K2AgI3 (Pnma): theory against experiment

Volume. Calculations give 37.86 Å³/atom with r²SCAN+rVV10 and 37.99 Å³/atom with HSEsol. Measurements give 38.52 Å³/atom (diffraction) and 38.47 Å³/atom (diffraction).